## CsCrAs (space group P4/nmm)
r2SCAN results
calculated electronic band gap: 0.00 eV

## Pr2AlSb4 (space group P-4m2)
r2SCAN+rVV10 results
remark: 4f levels left out
calculated electronic band gap: 0.00 eV

## Rh1 Sb1 Te1 (space group No. 31)
HSE06 results
calculated electronic band gap: 0.00 eV

## Br1 I4 Ta1 (space group No. 9)
HSE06 results
calculated electronic band gap: 2.19 eV

## AgHgNiCl6 (space group Pc)
r2SCAN+rVV10 results
calculated electronic band gap: 0.00 eV

## Ca1 H3 K1 O3 (space group No. 161)
HSE06 results
calculated electronic band gap: 5.28 eV

## copper(I) perrhenate (CuReO4) (space group No. 5)
r2SCAN results
calculated electronic band gap: 1.69 eV

## Li5CuBi2 (space group I-42d)
r2SCAN+rVV10 results
calculated electronic band gap: 0.48 eV

## beta-arsenic(III) telluride (space group No. 166)
HSE06 results
calculated electronic band gap: 0.54 eV
measured: As2Te3 (C2/m): band gap = 1.0 eV (298 K)

## NaBiO3 (space group R3c)
HSE06 results
calculated electronic band gap: 1.40 eV
measured: NaBiO3 (R-3): optical gap = 2.6 eV (at an unstated temperature)

## Ag1 F6 I1 (space group No. 225)
HSE06 results
calculated electronic band gap: 3.61 eV

## Cd2 Cs5 F9 (space group No. 139)
r2SCAN results
calculated electronic band gap: 4.91 eV

## Cd1 Hf2 O6 Sr1 (space group No. 31)
r2SCAN results
calculated electronic band gap: 3.68 eV

## RbOH·H2O (space group No. 36)
HSE06 results
calculated electronic band gap: 6.28 eV

## Ca4YO(BO3)3 (space group Cm)
HSE06 results
calculated electronic band gap: 6.25 eV

## RbZn4P3 (space group P4/mmm)
DD-r2SCANH with spin-orbit coupling results
calculated electronic band gap: 1.07 eV

## Br2 Co2 Mn3 S4 (space group No. 115)
r2SCAN+rVV10 results
calculated electronic band gap: 1.25 eV

## Cd1 F3 Li1 (space group No. 62)
HSE06 results
calculated electronic band gap: 5.48 eV

## CaSnO3 (space group I4/mcm)
HSE06 results
calculated electronic band gap: 4.10 eV
measured: CaSnO3 (perovskite, Pnma): optical gap = 4.44 eV

## Al1 Br3 Fr1 H1 (space group No. 14)
HSE06+D3 results
calculated electronic band gap: 6.07 eV

## Be1 Ga2 S4 (space group No. 7)
HSE06 results
calculated electronic band gap: 3.81 eV

## Cu1 Pt1 Zr1 (space group No. 62)
r2SCAN results
calculated electronic band gap: 0.00 eV

## Co1 H4 Ti1 (space group No. 63)
r2SCAN results
calculated electronic band gap: 0.00 eV

## hexagonal antiperovskite Ba3SbN
PBE results
calculated electronic band gap: 0.85 eV

## TBCCO-2201 (Tl2Ba2CuO6) (space group No. 139)
r2SCAN results
calculated electronic band gap: 0.00 eV

## anti-Ruddlesden–Popper Ba4As2O
r2SCAN+rVV10 results
calculated electronic band gap: 0.94 eV

## Er1 O8 Rb1 S2 (space group No. 155)
HSE06 results
remark: 4f levels left out
calculated electronic band gap: 7.70 eV

## PtSnF8 (space group C2)
HSE06 results
calculated electronic band gap: 4.37 eV

## F4 K1 Tl1 (space group No. 13)
HSE06 results
calculated electronic band gap: 4.29 eV

## Bi3 Cl2 Na1 O4 (space group No. 38)
HSE06 with spin-orbit coupling results
calculated electronic band gap: 3.11 eV
measured: Bi3 Cl2 Na1 O4 (alloy, I4/mmm): band gap = 3.04 eV (UV-vis diffuse reflectance)

## orthorhombic silver(I) sulfate
TASK results
calculated electronic band gap: 2.83 eV
measured: optical gap = 3.86 eV (at room temperature, by diffuse reflectance, on a polycrystalline sample)

## NaBeAs (space group F-43m)
HSEsol results
calculated electronic band gap: 2.26 eV